Benchmark for K3GdAs2S8 (C2/c)

Volume
- calculated, r2SCAN+rVV10: 26.82 Å³/atom
- calculated, PBE+U: 29.39 Å³/atom
- experiment: 27.30 Å³/atom (200 K, diffraction)